Calculated properties

TM run on trigonal W₂CuCS₂ in No. 156 finished: theoretical energy band gap = 0.00 eV
PBEsol run on orthorhombic FeRuSi₈ in No. 65 finished: average DOS within approximately ±0.2 eV of the Fermi level = 0.355 states/eV per atom, G_VRH = 71.14 GPa, Young's modulus (Voigt–Reuss–Hill average) = 185.1 GPa, Hill-averaged Poisson ratio = 0.301, longitudinal sound speed in the polycrystalline material = 7.608 km/s, polycrystalline shear wave velocity = 4.061 km/s
revPBE0 run on post-perovskite MgGeO3 in Cmcm finished: maximum zone-centre phonon frequency ω_max of the modelled cell = 755.7 cm⁻¹
PET-OMat-S (machine-learned potential) run on orthorhombic Ta₂Co₃Al in No. 65 finished: formation energy from the elements = -0.29 eV/atom
PET-OMat-S (machine-learned potential) run on monoclinic ordered MgHf₀.₅Zr₀.₅N₂ in No. 10 (remark: without LO-TO splitting) finished: highest-frequency Γ mode without LO–TO splitting = 642 cm⁻¹
r²SCAN run on orthorhombic ordered Cd₀.₇₅Hg₀.₂₅S₀.₅Se₀.₅ in No. 25 finished: formation energy from the elements = -0.65 eV/atom
PBEsol run on tetragonal SrMgMnPt₂ in No. 119 (remark: not the ground state) finished: lowest Γ-point phonon frequency excluding acoustic modes (imaginary reported as negative) = 87.13 cm⁻¹
PBEsol run on rhombohedral ordered Mg₀.₂₅Hg₀.₇₅Se₀.₂₅Te₀.₇₅ in No. 160 finished: G_VRH = 12.97 GPa, Young's modulus (Voigt–Reuss–Hill average) = 35.06 GPa, c11 = 59.28 GPa, c12 = 29.44 GPa, c13 = 26.94 GPa, c33 = 69.21 GPa
PBEsol run on hexagonal Mn₂N in No. 194, (0001) biaxial strain, ε = +1.2% (remark: without LO-TO splitting) finished: highest-frequency Γ mode without LO–TO splitting = 585 cm⁻¹
HSE06 run on tetragonal ordered Hf₀.₅Ti₀.₅SiO₄ in No. 119, same cell size and shape as HfSnSi₂O₈ finished: theoretical energy band gap = 4.06 eV
PBEsol run on tetragonal ordered Mg₀.₂₅Cd₀.₅Zn₀.₂₅Se in No. 111 (remark: without LO-TO splitting) finished: highest-frequency Γ mode without LO–TO splitting = 282 cm⁻¹
r²SCAN run on Nb5Pt3 in Cmmm finished: formation energy from the elements = -0.51 eV/atom
r²SCAN run on rhombohedral ordered Ga₀.₂Al₀.₈N in No. 160, at 2 GPa finished: V/N = 10.5 Å3/atom
TASK run on rhombohedral CsBiS₂ in No. 166 finished: theoretical energy band gap = 2.17 eV; vs measured: CsBiS2 (β, CsSbS2 type, P21/c): band gap = 1.43 eV
HSE06 run on orthorhombic ordered PbMgS₀.₅TeSe₀.₅ in No. 38 finished: V/N = 29.3 Å3/atom
GFN1-xTB (tight binding) run on trigonal InAl₂P₂As in No. 156 finished: c44 = 20.23 GPa, Hill-averaged Poisson ratio = 0.329, empirically estimated Vickers hardness = 3.886 GPa, longitudinal sound speed in the polycrystalline material = 5.246 km/s, polycrystalline shear wave velocity = 2.651 km/s, elastic Debye temperature θD = 310.7 K
PBEsol run on RbKCd2P2 in P-3m1 finished: c13 = 10.53 GPa, c33 = 35.00 GPa, c44 = 14.40 GPa, Hill-averaged Poisson ratio = 0.234, longitudinal sound speed in the polycrystalline material = 3.906 km/s, polycrystalline shear wave velocity = 2.302 km/s
WC run on Ba2ZnO2Br2 in C2/m finished: theoretical energy band gap = 3.60 eV
LDA run on Au2C in P63/mmc finished: V/N = 14.0 Å3/atom
MS1 run on hexagonal ScRuSi in No. 189 (remark: doubtful: it includes the strain energy of another functional's geometry) finished: formation energy from the elements = -0.87 eV/atom
r²SCAN run on trigonal ZnS in No. 156 (remark: without LO-TO splitting) finished: highest-frequency Γ mode without LO–TO splitting = 342 cm⁻¹; vs measured: ZnS (F-43m): highest zone-centre phonon = 277 cm⁻¹ (Raman scattering at room temperature)
r²SCAN run on orthorhombic Na₂CuAs in No. 63, uniaxial strain ∥ [001]: -2% finished: V/N = 20.5 Å3/atom
WC run on tetragonal LaAuZn₂Sn in No. 107 finished: average DOS within approximately ±0.2 eV of the Fermi level = 0.420 states/eV per atom
PBEsol run on tetragonal BeAg₂TiS₄ in No. 121 (remark: without LO-TO splitting) finished: highest-frequency Γ mode without LO–TO splitting = 478 cm⁻¹
WC run on BaAg2Ga2 in I4/mmm finished: average DOS within approximately ±0.2 eV of the Fermi level = 0.575 states/eV per atom, G_VRH = 21.88 GPa, Young's modulus (Voigt–Reuss–Hill average) = 58.70 GPa, c11 = 113.6 GPa, c12 = 17.90 GPa, c13 = 50.47 GPa
HSE12s run on cubic TiNb in No. 227 finished: average DOS within approximately ±0.2 eV of the Fermi level = 1.579 states/eV per atom, Fermi velocity averaged over the Fermi surface = 3.363 10⁵ m/s
r²SCAN run on orthorhombic ordered Ca₀.₇₅Sr₀.₂₅O in No. 65 finished: V/N = 14.8 Å3/atom
LDA run on trigonal Ba₃SrTaNbO₉ in No. 156 finished: formation energy from the elements = -3.31 eV/atom
SCAN run on tetragonal IrCo₃Al₄ in No. 123 finished: average DOS within approximately ±0.2 eV of the Fermi level = 0.443 states/eV per atom
PBEsol run on tetragonal K₄OCl₂ in No. 139 finished: theoretical energy band gap = 1.00 eV
PBEsol run on tetragonal CoPtSi₄ in No. 123 finished: average DOS within approximately ±0.2 eV of the Fermi level = 0.209 states/eV per atom, G_VRH = 51.88 GPa, Young's modulus (Voigt–Reuss–Hill average) = 141.7 GPa, c11 = 254.3 GPa, c12 = 108.1 GPa, c13 = 154.6 GPa
LDA run on LaAuSb in P63mc finished: average DOS within approximately ±0.2 eV of the Fermi level = 0.556 states/eV per atom